CaMg2Ag3 (space group P4/mmm) by PBEsol -> formation energy -0.24 eV/atom
cubic CsCdCl3 (space group Pm-3m) by PBEsol -> mean electron effective mass 0.24 m_e
Ag₃In₂GaTe₆ (space group C2) by HSE06 -> calculated band gap 0.64 eV
chalcopyrite AgGaSe₂, external pressure of 3 GPa by HSE06 (remark: without LO-TO splitting) -> highest zone-center phonon frequency 261 cm-1; vs lab value: AgGaSe2 (I-42d) at ambient pressure: highest zone-centre phonon 254.8 cm⁻¹ (Raman scattering)
TaVSi₂As₂ (space group P4mm) by PET-OMat-S (machine-learned potential) (remark: without LO-TO splitting) -> highest zone-center phonon frequency 422 cm-1
CoZnSn2O6 (space group R3) by HSE06 -> calculated band gap 2.57 eV
CrWPt₁₀ (space group I4/mmm) by HSE06 -> density of states within about 0.4 eV of the Fermi level 0.625 states/eV per atom, spin polarisation near the Fermi level -28.11 %, largest spin moment on one atom 2.938 μB
Mg₄IrCuSn₂ (space group P6̄m2) by rVV10 -> density of states within about 0.2 eV of the Fermi level 0.314 states/eV per atom
linzhiite (FeSi₂), (001)-plane biaxial strain: -1.6% by PET-OMat-S (machine-learned potential) -> volume 12.2 Å³/atom; vs lab value: unstrained FeSi2 (P4/mmm): volume 12.88 Å³/atom (diffraction)
ordered La₂Ga₂Se₀.₅S₀.₅ (space group C2/m) by PBEsol -> volume 24.2 Å³/atom
CaAg₅ (space group F4̄3m) by LDA -> density of states within about 0.4 eV of the Fermi level 0.408 states/eV per atom
Cs₂MgH₄ (space group I4/mmm), -1.6% [100] uniaxial strain by AM05 -> volume 19.8 Å³/atom; vs lab value: unstrained Cs2MgH4 (Pnma): volume 23.59 Å³/atom (diffraction)
LiPr₂Se₃H (space group Immm) by r²SCAN -> formation energy -1.72 eV/atom
ordered Ti₂BiSb₂.₅As₀.₅ (space group Amm2), (010)-plane biaxial strain: -1.2% by r2SCAN+D3(BJ)-ATM -> density of states within about 0.4 eV of the Fermi level 0.373 states/eV per atom, energy relative to the unstrained cell 3.828 meV/atom, mean in-plane stress, positive in tension -2.436 GPa
IrRhZnGa (space group F-43m), +1.5% biaxial strain in the (110) plane by r²SCAN (remark: without LO-TO splitting) -> highest zone-center phonon frequency 221 cm-1
CaHfF6 (space group Fm-3m) by SevenNet-l3i5+D3(BJ) (machine-learned potential) -> volume 19.3 Å³/atom